GGA-PBEsol gives In₆LaLi (space group #123) (uniaxial [110] strain of +1%) (remark: doubtful: the k-mesh, or the interpolation on it, may be too coarse; without LO-TO splitting) an ω_max(Γ) of 223 cm-1.

LDA gives Heusler Co2MnSi (space group Fm-3m) (remark: doubtful) a near-Fermi-level density of states (DOS, window half-width ≈ 0.2 eV) of 0.421 states/eV per atom, a Fermi-surface average of v_F of 3.961 10⁵ m/s and a spin polarisation in the vicinity of the Fermi level of 41.02 %.

r²SCAN gives BeCd₃S₂Se₂ (space group #35) (remark: doubtful) a harmonic average of the effective mass of holes over crystal directions of 0.976 m₀.

MACE-MPA-0 (machine-learned potential) gives TaY₃O₇ (space group #63) a total-energy difference E − E_C2221 of 4.08 meV/atom.

r²SCAN gives Ge₃As₄ (space group #176) an E_f of 0.22 eV/atom.

r²SCAN+SOC predicts that SnAuZnLi (space group #216) (4.5 GPa) has a volume per atom of 16.5 A^3/atom.

SevenNet-l3i5 (machine-learned potential) predicts that NiAs-type molybdenum mononitride (space group #194) (+0.5% biaxial strain parallel to (0001)) has a volume per atom of 10.2 A^3/atom. Measurements on unstrained MoN (P63mc) find a volume of 10.01 Å³/atom (diffraction).

EAM (force field) predicts that B2 TiCu (space group Pm-3m) (started as CsCl type) has a total-energy difference E − E_P6̄m2 of -66.83 meV/atom.